DFT results

BeGa₂O₄ in R-3, temperature: 300 | Boltzmann equation in PET-MAD, on a structure that the potential relaxed and DFT didn't | share of the lattice thermal conductivity that is tunnelling between modes at 300 K by the Boltzmann equation in a learned potential 4 % | share of the heat-carrying phonons' scattering that is by four-phonon collisions at 300 K by the Boltzmann equation in a learned potential 6 % | free path beyond which half of the heat is carried at 300 K by the Boltzmann equation in a learned potential 100.6 nm
Ba3Bi5Sb4 in P4/mmm | r²SCAN+rVV10 | computed band gap 0.0 eV
Y9Ir7 in R-3 | r²SCAN | formation energy -0.8 eV/atom
strontia in P6₃/mmc | r²SCAN+rVV10 | volume 17 Å³/atom [measured: SrO (Fm-3m): volume 14.99 Å³/atom (diffraction)]
LiGaAs2O7 in C2 | HSE06 | formation energy -1.6 eV/atom
BaPb₂Cl₆ in P-62m | r²SCAN | least direct gap in r2SCAN, from whose bands the model starts 3.78 eV
ScZr in Pmmn | r²SCAN | volume 24 Å³/atom
LiNb₂Pd₂ in I4/mmm | r²SCAN | computed band gap 0.0 eV
AcBO₃ in R3m | r²SCAN | density 7.16 g/cm³ | energy above competing phases 66 meV/atom | cohesive energy 6.95 eV/atom
ArCl₂ in Ibam | r²SCAN+D3 | volume 35 Å³/atom
BaHf2SnO6 in Cm | r²SCAN+rVV10 | volume 14 Å³/atom
dithallium telluride in P6₃/mmc | HSE06+D3 | density 8.52 g/cm³ | energy above competing phases 54 meV/atom
SrHg₂Cd₂ in I4/mmm | r²SCAN+rVV10 | volume 26 Å³/atom
Y2RuH2 in I4/mmm | a learned potential, on a structure that the potential relaxed and DFT didn't | volume by a learned potential, on a structure that it relaxed and DFT didn't 14.73 Å³ per atom | formation energy by a learned potential, on a structure that it relaxed and DFT didn't -0.540 eV per atom | energy above rivals by a learned potential, on a structure that it relaxed and DFT didn't 52 meV per atom
Li₃Ag₂H₃ in I4/mmm | vdW-DF3-opt2 | computed band gap 0.0 eV
Li₂CaIn in Fm-3m | r²SCAN | volume 22 Å³/atom